Computed values

Sn2NbTe6 (Pc) by r²SCAN+rVV10 => formation energy -0.31 eV/atom
Bi3Sb5Te3Se9 (#11) by r²SCAN+rVV10 => density 6.42 g/cm³, cohesive energy 2.94 eV/atom
KNaTiF6 (#186) by r2SCAN => magnetic moment 0.00 μB/atom
BiScS2 (#15) by r²SCAN+rVV10 => magnetic moment 0.00 μB/atom
ScSnSbS5 (#11) by HSE06+D3 => theoretical band gap 1.57 eV
Nb5Si3H (#140) by r2SCAN => density 7.00 g/cm³, cohesive energy 6.09 eV/atom, states at Fermi level 0.426 per eV per atom
Zn3O2S (#26) by r²SCAN+rVV10 => density 5.20 g/cm³, energy above competing phases 63 meV/atom, cohesive energy 3.68 eV/atom
La5YGe4 (#1) by r2SCAN => density 5.98 g/cm³, energy above competing phases 41 meV/atom, cohesive energy 4.81 eV/atom, states at Fermi level 0.19 per eV per atom
FeBSe3 (#25) by r²SCAN+rVV10 => volume 19.1 Å³/atom
Ca2MnNbO6 (#1) by a test of r²SCAN's magnetic order (no splitting calculated) (remark: not an altermagnet) => mean altermagnetic splitting in HSE06 0.000 eV
Ti2TaCN2 (#71) by r2SCAN => density 8.69 g/cm³, energy above competing phases 73 meV/atom, cohesive energy 7.20 eV/atom, states at Fermi level 0.35 per eV per atom
Co2FeSi(110) (#225) by r²SCAN+rVV10 => work function 4.96 eV
Mg3RuSn (#166) by r²SCAN+rVV10 => formation energy -0.06 eV/atom
TlGaSe2 (#92) by r²SCAN+rVV10 => magnetic moment 0.00 μB/atom
FePS3 (#12) by r²SCAN+rVV10 => volume 19.3 Å³/atom [lab value: volume 19.57 Å³/atom (diffraction)]
D019 Fe3Ge (#194) by r²SCAN with spin-orbit coupling, self-consistent => self-consistent anisotropy constant K in r2SCAN -1.07 MJ/m³, self-consistent anisotropy energy per magnetic atom in r2SCAN -0.110 meV